Computed values

With HSEsol, we obtain for InGdBa2Te5 [Cmc21] a cell parameter a of 4.523 Å, a unit-cell parameter b of 20.110 Å and a unit-cell parameter c of 14.068 Å. In experiments on it, a = 4.501, b = 20.064, c = 14.078 Å (153 K, diffraction, on the paper's own axes). Calculations on fluorite CdF2 [Fm-3m] with HSEsol yield an ω_max(Γ) with LO-TO splitting of 395 cm-1 and a LO phonon frequency at Γ of 395 cm-1. In experiments on it, the zone-centre LO phonon is 381 cm⁻¹ (fluorite, far-IR reflectance). With CAM-B3LYP, we obtain for LBO (LiB3O5) [Pna21] (using the r²SCAN-relaxed structure) a calculated minimum vertical gap between the valence and conduction bands of 11.61 eV. Experimentally, it has a band gap of 7.78 eV (298 K, direct). Calculations on O3-VLiO2 with PBEsol (remark: in its own antiferromagnetic order) yield a net magnetic moment μ of 0.00 μ_B/atom. With r²SCANh, we obtain for alpha-SnSe [Pnma] a calculated minimum vertical gap between the valence and conduction bands of 1.80 eV. Experimentally, it has a smallest direct gap of 1.3 eV (bulk). With B3LYP, we obtain for EuSe2 [I4/mcm] a mean atomic volume of 28.6 Å³ per atom. With PET-OMATPES (a learned potential that was trained on r²SCAN), at its own relaxed structure and not DFT's, we obtain for CeIr2 [Fd-3m] a mean atomic volume of 18.2 Å³ per atom. Calculations on alpha-NiS with r²SCAN, Reuss's bound at 300 K yield a compression modulus of 108 GPa. Experiment gives it a bulk modulus of 156 GPa (NiAs type, diamond-anvil powder XRD). With optB86b-vdW, we obtain for MgCu2-type Al2La a cell parameter a of 8.099 Å. As measured, it has a = 8.145 Å (C15 Cu2Mg type). With LDA, we obtain for Rh2GdSi2 [I4/mmm] a mean atomic volume of 15.8 Å³ per atom. Calculations on MoBr3 [Pmmn] with optB88-vdW (remark: in its own antiferromagnetic order) yield a net magnetic moment μ of 0.00 μ_B/atom. With optB86b-vdW, we obtain for PtAs2 [Pa-3] a cell parameter a of 6.025 Å. When it is measured, a = 5.986 Å (sperrylite, pyrite type). With HSEsol, we obtain for EuK2GeSe5 [P21/c] a mean atomic volume of 28.4 Å³ per atom. As measured, it has a volume of 29.22 Å³/atom (167 K, diffraction). With HSE06+D3, we obtain for vacancy-ordered double perovskite Rb2SnBr6 [Fm-3m] a cell parameter a of 10.517 Å. When it is measured, a = 10.577 Å (single crystal, 101 K, single-crystal X-ray diffraction). With r2SCAN, we obtain for trigonal Bi2Mg3 an elastic stiffness constant C44 of 14.4 GPa. With PBEsol, we obtain for B2 CsCl a ΔHf of -2.00 eV/atom. Measurements on it find a formation enthalpy of -443.04 kJ/mol (298 K).